Simulation summary

At the HSE06 level, TlNbO4 (P2/c) shows a volume of 12.7 Å³/atom.

At the r2SCAN+rVV10 level, YOBr3 (P21) shows a volume of 24.6 Å³/atom.

At the r2SCAN level, Na3Mg (Pm-3m) shows a volume of 32.6 Å³/atom.

According to PBEsol, KZr3C2O2 (P3m1) has a volume of 13.5 Å³/atom.

At the r2SCAN level, Mg2P2Se6 (R-3) shows a volume of 25.1 Å³/atom. When it is measured, the volume is 23.91 Å³/atom (diffraction).

According to PBEsol, MgPd2Al (Fm-3m) has a volume of 14.7 Å³/atom.

According to r2SCAN, BiInSe2 (R-3m) has a volume of 28.7 Å³/atom.

At the r2SCAN+rVV10 level, RbF3 (I41/amd) shows a volume of 17.2 Å³/atom.

At the r2SCAN+rVV10 level, LaSeBr (Pca21) shows a volume of 31.6 Å³/atom.

According to r2SCAN, CsCu3O2 (P-3m1) has a volume of 21.0 Å³/atom. In the lab, it shows a volume of 21.65 Å³/atom (diffraction).

At the r2SCAN+D4 level, AcAsS (P21/m) shows a volume of 26.1 Å³/atom.

According to r2SCAN, CsY3Zn4Te2 (R-3m) has a volume of 27.7 Å³/atom.